Computed values

1. Ca2CdWO6 (R3): PBEsol (remark: doubtful: two programs disagree under PBEsol) harmonic average of the effective mass of holes over crystal directions 3.230 m₀
2. α-elemental tin, at 1 GPa: MS-B86bl V/N 34.9 Å^3/atom [experiment: Sn (Fd-3m) at ambient pressure: volume 34.19 Å³/atom (diffraction)]
3. Nb₃ZrTi₂N₆ (P4/mmm, No. 123): PET-OMat-S (machine-learned potential) elastic stiffness constant C44 76.82 GPa, Voigt-Reuss-Hill Poisson ratio ν_VRH 0.305, longitudinal wave speed cL in a polycrystal 7.672 km/s, transverse sound velocity vt of the polycrystalline aggregate 4.065 km/s, Debye characteristic temperature from elastic data 611.4 K
4. CuAl₄Si (R3̄m, No. 166): PET-OMAD-S (machine-learned potential) formation energy from the elements -0.05 eV/atom
5. anti-NiAs-type MoH: HSE06 N(E) within ~0.4 eV of EF 0.350 states/eV per atom, highest Gamma-point phonon wavenumber of the calculated cell 1130 cm-1
6. CdHg₂S₃ (P3m1, No. 156): LDA formation energy from the elements -0.56 eV/atom
7. InGa₃Al₂As₆ (Cm, No. 8): HSE06 calculated energy band gap 1.34 eV
8. Mg4IrCuGe2 (P-6m2): MACE-MPA-0 (machine-learned potential) frequency of the lowest Γ-point optical mode (negative values denote imaginary frequencies) 70.96 cm-1
9. C3S (P4̄3m, No. 215): MACE-MPA-0 (machine-learned potential) arithmetic mean of the Voigt and Reuss shear moduli 40.14 GPa, Hill-averaged Young's modulus 106.2 GPa, elastic stiffness constant C11 137.4 GPa, elastic stiffness constant C12 81.87 GPa, elastic stiffness constant C44 51.39 GPa, highest Gamma-point phonon wavenumber of the calculated cell 893.9 cm-1 [experiment: Ca3SiO5 (phase not stated): Young's modulus 135 GPa]
10. RuAuZn2 (P4/mmm): HSE06 K0 168 GPa
11. ordered Ba₃In₀.₅Ga₀.₅O₅ (I4̄2m, No. 121), (001)-plane biaxial strain: +3%, cell clamped out of plane: r2SCAN (remark: without LO-TO splitting) maximum zone-center phonon frequency (no LO-TO splitting) 605 cm-1
12. TaSbO5 (P4/nmm): vdW-DF2 (remark: doubtful) harmonic average of the effective mass of holes over crystal directions 2.886 m₀
13. monoclinic tungstia (P2₁/c, No. 14): PBEsol (remark: doubtful: the cells may differ in a second way, such as a distortion that only some of them made, so their differences needn't come from the stated change; without LO-TO splitting) maximum zone-center phonon frequency (no LO-TO splitting) 1064 cm-1
14. ordered CdSn₀.₅Si₀.₅P₂ (I4̄, No. 82), (110)-plane biaxial strain: +2.4%, cell clamped out of plane: r2SCAN average nearest-neighbor distance 2.401 Å, shortest bond length from Sn to its first coordination sphere 2.551 Å, maximum first-shell bond length around tin 2.564 Å
15. CaLiIn₅ (P4/mmm, No. 123), at the lattice parameters of CaZnIn₅: r2SCAN average nearest-neighbor distance 2.979 Å, mean Li-site bond distance (CN = 8) 2.864 Å
16. Ba₃Ga₂O₆ (I4/mmm, No. 139): PBEsol K0 107 GPa
17. Li₂TiTeO₆ (R3, No. 146): RS-DDH+SOC calculated energy band gap 5.38 eV [experiment: Li2TiTeO6 (Pnn2): band gap 3.67 eV]
18. Co₂NiGe₂ (R3m, No. 160), at 8 GPa: r2SCAN V/N 11.3 Å^3/atom
19. ordered Mg₀.₄Cd₀.₆S₀.₈Se₀.₂ (R3m, No. 160): MACE-MPA-0 (machine-learned potential) elastic stiffness constant C44 12.59 GPa, Voigt-Reuss-Hill Poisson ratio ν_VRH 0.363, longitudinal wave speed cL in a polycrystal 4.288 km/s, transverse sound velocity vt of the polycrystalline aggregate 1.989 km/s, Debye characteristic temperature from elastic data 225.6 K
20. CsCu₄P₃ (R3̄m, No. 166): r2SCAN formation energy from the elements -0.15 eV/atom
21. CdAl4P4Te (R3m): PET-OMAD-S (machine-learned potential) frequency of the lowest Γ-point optical mode (negative values denote imaginary frequencies) 31.89 cm-1
22. Fe2Pd4CuPt (Cmmm): r2SCAN cell parameter a 5.492 Å, b-axis length 7.419 Å, c-axis lattice parameter 5.518 Å, theoretical density 11.76 g cm⁻³, average nearest-neighbor distance 2.681 Å, shortest bond length from Pt to its first coordination sphere 2.703 Å
23. Co₃PtSi₈ (Pm3̄m, No. 221): SOGGA V/N 13.2 Å^3/atom
24. ordered Ba₀.₅Sr₀.₅FeO₃ (Fm3̄m, No. 225): r2SCAN V/N 11.8 Å^3/atom
25. Ca₂FeCo₃Si₂P₂ (C2, No. 5), +2.4% biaxial strain parallel to (001): r2SCAN cell parameter a 5.525 Å, b-axis length 10.03 Å, c-axis lattice parameter 5.349 Å, theoretical density 4.827 g cm⁻³, average nearest-neighbor distance 2.373 Å, shortest bond length from Fe to its first coordination sphere 2.197 Å
26. SrBiAsO₆ (P312, No. 149), -1.2% biaxial strain parallel to (0001): BLYP ΔE vs. the undeformed cell 3.494 meV atom⁻¹, average of the two in-plane principal stresses (tension taken as positive) -2.890 GPa
27. ordered ScBr₂I₀.₅Cl₀.₅ (Cm, No. 8): DD-r²SCANH calculated energy band gap 4.96 eV
28. NiWF₆ (R3̄, No. 148): r2SCAN frequency of the lowest Γ-point optical mode (negative values denote imaginary frequencies) 125.5 cm-1
29. ordered Al₀.₅Ga₀.₅Sb₀.₇₅As₀.₂₅ (P3m1, No. 156): SCAN+rVV10 (remark: doubtful: the cell isn't fully relaxed) V/N 27.1 Å^3/atom
30. Al2AsSb (P4/nmm): HSE06 (remark: doubtful: it includes the strain energy of another functional's geometry) formation energy from the elements 0.01 eV/atom
31. YHfAl₆ (P6̄m2, No. 187): r²SCAN+SOC N(E) within ~0.2 eV of EF 0.251 states/eV per atom
32. KAgO₂ (C2/c, No. 15), (001)-plane biaxial strain: +1.5%, cell clamped out of plane: PBEsol static relative permittivity 6.6